Computed values

Crystal; Space group; System; Method; Result; observed
WMoCo3Ru3; No. 187; at 10 GPa; PBE; cell volume per atom 12.6 Å^3/atom; -
Cd2SnMgO4; No. 25; -; PBE; cell volume per atom 16.4 Å^3/atom; -
DyCoSi; Pnma; -; PBE; total magnetic moment per atom 1.61 Bohr magnetons per atom; -
SnGe2Si3N8; Pm; +2% uniaxial strain along [001]; PBE; ε(0) 10.3; -
zinc-blende GaSb; -; -; r2SCAN; cell volume per atom 28.8 Å^3/atom; -
Lu3NTe3; No. 189; -; PBEsol; cell volume per atom 25.8 Å^3/atom; -
Li5TiP3; No. 15; -; PBE; heat of formation -0.78 eV/atom; -
SnPtSe4; -; two-dimensional crystal; PBEsol; IP 5.45 eV; -
AuBiAsI; R3m; on the lattice of AuBiAsBr; PBE+D3(BJ); computed band gap 0.00 eV; -
BaCa2Ti3O9; No. 65; at 4.5 GPa; rigid-ion Morse (force field); cell volume per atom 11.6 Å^3/atom; -
PbSiGe2; P-4m2; -; PBEsol; "N(E) within ~0.2 eV of EF 0.098 states/eV per atom; shear modulus (VRH average) 29.75 GPa; VRH Young's modulus 75.87 GPa; elastic stiffness coefficient c11 99.10 GPa; elastic stiffness coefficient c12 29.07 GPa; elastic stiffness coefficient c13 41.07 GPa"; -
PtPd2NiSi4; No. 6; biaxially strained by +1.5% in the (001) plane; SevenNet-l3i5 (machine-learned potential); cell volume per atom 14.6 Å^3/atom; -
GeSi9; No. 8; -; PBEsol; effective mass of electrons 0.26 mₑ; -
HfTa; No. 8; -; PBE; N(E) within ~0.2 eV of EF 1.404 states/eV per atom; -
B2AsSb; No. 115; biaxially strained by +1% in the (001) plane; WC; minimum optical phonon frequency ω_min at the Γ point (imaginary modes negative) 153.6 cm^-1; -
L12 ScPt3; -; -; r2SCAN; cell volume per atom 15.8 Å^3/atom; volume 15.45 Å³/atom (diffraction)
Al2TeO6; No. 65; -; HSE06@PBE; computed band gap 2.17 eV; -
GeTe2; No. 137; -; PBE+D3(BJ); cell volume per atom 30.6 Å^3/atom; -
Na6Cr6NiO14; No. 148; -; r2SCAN; maximum spin magnetic moment on a single atom 2.710 μB; -
LaSnPd2; P4/mmm; -; PET-MAD-S 1.6 (machine-learned potential); minimum optical phonon frequency ω_min at the Γ point (imaginary modes negative) -43.28 cm^-1; -
Sr2VSnS6; P-3m1; at 4.5 GPa; PBE; computed band gap 0.00 eV; -
BaSnF6; No. 148; -; PBEsol; cell volume per atom 21.8 Å^3/atom; -
InAlS3; No. 167; -; PBEsol; cell volume per atom 19.0 Å^3/atom; -
Sn2CGe; R3m; +2% uniaxial strain along [1-100]; MACE-MPA-0 (machine-learned potential); "strain energy 1.866 meV/atom; uniaxial stress (tension positive) 1.362 GPa"; -